At the PBEsol level, a (100) slab of cobalt phosphosulfide (CoPS) in No. 14 (10.7 Å thick) shows a calculated smallest direct gap of 0.474 eV.

According to HSE06, a slab cut parallel to the (100) plane of strontium trisulfide (SrS3) (thickness ~13 Å, Te replacing the outermost S atoms) has a calculated smallest direct gap of 2.066 eV.

At the HSE06 level, the (11-20) Y2AuCuSi2 surface in No. 187 (4.2 Å thick) shows a calculated smallest direct gap of 0.744 eV.

At the r2SCAN level, the (010) Si2CGe surface in No. 8 (8.3 Å thick) shows a calculated smallest direct gap of 0.673 eV.

According to r²SCAN+D4, the (10-10) CaCuAs surface in No. 189 (11.7 Å thick) (remark: doubtful: the gap is so narrow that the bands may be crossed or inverted) has a calculated smallest direct gap of 0.047 eV.

According to PBEsol, the (001) surface of InP in P42/mnm (6.2 Å film) has a calculated smallest direct gap of 0.473 eV. In the lab, bulk InP (sphalerite, F-43m) shows a band gap of 1.35 eV (at Γ).

According to PBEsol, the (11-20) MgPbSnS3 surface in No. 156 (5.9 Å thick) has a calculated smallest direct gap of 0.494 eV.

According to PBEsol+D3(BJ), the (100) Cd3Zn2Se2Te3 surface in No. 44 (8.7 Å thick) has a calculated smallest direct gap of 1.252 eV.

At the HSE06 level, the (11-20) KNaCu2Te2 surface in No. 164 (6.6 Å thick) shows a calculated smallest direct gap of 2.431 eV.

At the HSE12+SOC level, a (100) slab of cadmium telluride (CdTe) in No. 136 (11.9 Å thick) shows a calculated smallest direct gap of 2.139 eV. Measurements on bulk CdTe (F-43m) find a band gap of 1.45 eV (298 K).

At the PBEsol level, the (100) surface of SrCaZnP2 in Cmc21 (8.2 Å film) shows a calculated smallest direct gap of 0.795 eV.

According to WC, the (11-20) ordered LaAs0.5Sb0.5 surface in No. 194 (4.4 Å thick) has a calculated smallest direct gap of 0.705 eV.

According to HSE06, the (010) CsTlTeSe2 surface in No. 12 (8.1 Å thick) has a calculated smallest direct gap of 0.638 eV.

According to HSE06, a (11-20) film of Cs4KH5 (about 9 Å thick (on the ordered crystal's own axes)) has a calculated smallest direct gap of 2.906 eV.

At the HSE06+D3(BJ) level, Hf2ZrSnS8 in No. 12 shows a calculated smallest direct gap of 1.804 eV and a hole mass (harmonic mean over directions) of 0.784 m_e.

According to HISS, a sheet of MoSeTe in Imm2 (2 layers) has a calculated smallest direct gap of 1.576 eV.

According to HSE06, the (11-20) CaHgO2 surface in No. 166 (3.6 Å thick) has a calculated smallest direct gap of 4.528 eV.

At the HISS level, YHOSe in No. 11 shows a calculated smallest direct gap of 4.190 eV.

At the r²SCAN+rVV10 level, BeGeN2 in No. 33 shows a calculated smallest direct gap of 4.135 eV. In experiments on BeGeN2 (Pmc21), the band gap is 4.9 eV (powder, diffuse reflectance).

According to LDA, the (010) surface of BiTaO4 in Cm (7.9 Å film) has a calculated smallest direct gap of 3.202 eV. Experiment gives bulk BiTaO4 (P-1) a band gap of 3.06 eV (powder, UV-vis diffuse reflectance).

According to r2SCAN, the (010) surface of Zn2SeTe in Cm (6.2 Å film) has a calculated smallest direct gap of 2.351 eV. When bulk ZnSe0.5Te0.5 (alloy, F-43m) is measured, the band gap is 2.3 eV.

At the WC level, the (100) surface of Cu2SiSeTe2 in Cmc21 (12.2 Å film) shows a calculated smallest direct gap of 0.736 eV.

At the HSE12 level, the (010) surface of Al5NP3As in Imm2 (7.5 Å film) shows a calculated smallest direct gap of 2.082 eV.

According to HSE06, the (100) ordered Mg0.5Hg0.5S surface in No. 33 (10.6 Å thick) has a calculated smallest direct gap of 2.646 eV.

According to HSE06, Ge2ZrF8 in No. 12 has a calculated smallest direct gap of 5.777 eV.

According to r²SCAN+SOC, the (11-20) InB2P2As surface in No. 156 (7.0 Å thick) has a calculated smallest direct gap of 0.937 eV.

At the PBEsol level, a slab cut parallel to the (110) plane of ordered AlP0.5As0.5 (thickness ~8 Å, N replacing the outermost As atoms) shows a calculated smallest direct gap of 1.154 eV.

According to HSE06, the (100) Cd2HgSSe2 surface in No. 36 (12.8 Å thick) has a calculated smallest direct gap of 1.836 eV.

At the HISS level, the (010) Cs2AgCl7 surface in No. 139 (3.8 Å thick) shows a calculated smallest direct gap of 2.113 eV.

At the r²SCAN+rVV10+SOC level, In2GaAlTe4 in No. 5 shows a calculated smallest direct gap of 0.768 eV.

At the LDA level, GaSiO3 in No. 162 shows a calculated smallest direct gap of 3.794 eV.

According to HISS, the (100) surface of BaZnO2 in Pna21 (12.6 Å film) has a calculated smallest direct gap of 3.513 eV.